According to r²SCAN, orthorhombic HfO8Sn3 [Immm] has a theoretical electronic band gap of 2.5 eV.
At the r²SCAN level, rhombohedral LiMn5O8 [R3m] shows a magnetic moment of 1.4 Bohr magnetons per atom.
At the GGA-PBEsol level, trigonal ordered ZnSe0.5Te0.5 [P3m1] ((0001) in-plane biaxial strain of +3%) shows a perpendicular strain ε_⊥ along the (0001) normal of -1.680 %.
At the r²SCAN level, CuAu2AgSn4 [P2/m] shows a DOS within ~0.2 eV of E_F of 0.315 states/eV per atom.
According to GGA-PBEsol, tetragonal HfO4W [P4/mmm] has a DOS within ~0.2 eV of E_F of 0.693 states/eV per atom.
According to PET-OMAD-S (machine-learned potential), Sn3C2Ge [P3m1] has a frequency of the lowest Γ-point optical mode (negative values denote imaginary frequencies) of 53.07 cm-1.
According to PET-OMAD-S (machine-learned potential), monoclinic La4O9Y2 [C2/m] ((001) in-plane biaxial strain of +0.8%) (remark: doubtful: it relaxed to a cell whose proportions differ from the given one's by over 8%) has an atomic volume of 15 Å³ per atom.
At the DFT-LDA level, monoclinic ordered Ge0.5Si2.5N4 [Pm] ((010) in-plane biaxial strain of +1.6%) shows an elastic strain energy of 8.867 meV atom⁻¹ and a mean in-plane normal stress in the tension-positive convention of 8.411 GPa.
At the GGA-PBEsol level, GaBN2 [P3m1] shows a bulk modulus K of 246 GPa.
At the r²SCAN+rVV10 level, MoSSe [P-6m2] (remark: doubtful: it includes the strain energy of another functional's geometry) shows a formation energy from the elements of -0.9 eV atom⁻¹.
Measurements on NaI (Fm-3m) at ambient pressure find a band gap of 5.9 eV (300 K, Tl-activated scintillator). According to GW (G0W0 from PBE), rock-salt sodium iodide (1 GPa) has a theoretical electronic band gap of 5.7 eV.
At the GGA-PBE level, TaNb3As2P2 [Cm] (+1.6% uniaxial strain along [100], other dimensions held) (remark: doubtful) shows a DOS within ~0.2 eV of E_F of 0.167 states/eV per atom.
According to RPBE, CdHgBeTe3 [P3m1] (+1.5% uniaxial strain along [1-100]) has a CBM effective mass of 0.07 m_e.
According to GGA-PBE, InGa3As2Sb2 [Cmm2] (+2% biaxial strain in the (001) plane) has an atomic volume of 29 Å³ per atom.
According to PET-MAD-S 1.6 (machine-learned potential), rhombohedral Br7Ga4 [R-3m] ((0001) in-plane biaxial strain of +0.75%) has an atomic volume of 33 Å³ per atom.
Experiment gives unstrained ClCsO4 (F-43m) a volume of 21.01 Å³/atom (diffraction). According to GGA-PBE, cubic ClCsO4 [F-43m] (+0.5% [110] uniaxial strain) has an atomic volume of 22 Å³ per atom.
At the DFT-LDA level, trigonal PbS2Se2W [P3m1] shows a DOS within ~0.2 eV of E_F of 0.608 states/eV per atom.
Measurements on Ni (Fm-3m) find a saturation moment per atom of 0.604 μB (extrapolated to 0 K). At the WC level, nickel shows a magnetic moment of 0.6 Bohr magnetons per atom.
Experiment gives W (Im-3m) a bulk modulus of 308 GPa (bcc, earlier compression experiment). At the EAM (force field) level, W [Im-3m] shows a bulk modulus K of 308 GPa.
At the PBE+D3(BJ) level, monoclinic ordered Sc2Se1.5Te1.5 [Cm] shows a density of 5.654 g cm⁻³, a mean NN distance of 2.774 Å, an a-axis lattice constant of 14.06 Å, a lattice parameter b of 3.685 Å, a cell parameter along the c axis of 9.155 Å and a conventional-cell β of 98.16 °.
Experiment gives Pt3V (I4/mmm) a volume of 14.36 Å³/atom (diffraction). At the MACE-MPA-0 (machine-learned potential) level, D022 Pt3V (remark: not the ground state) shows an atomic volume of 15 Å³ per atom.
At the TPSS level, orthorhombic AsIn3PSb [Imm2] ((001) in-plane biaxial strain of -0.75%) shows an atomic volume of 30 Å³ per atom.
According to GGA-PBE, orthorhombic Ag3Fe [Pmm2] has a formation energy from the elements of 0.3 eV atom⁻¹.
At the r²SCAN level, monoclinic Ag4CuPdSn2 [Pm] ((001) in-plane biaxial strain of -1.5%) shows a DOS within ~0.2 eV of E_F of 0.291 states/eV per atom.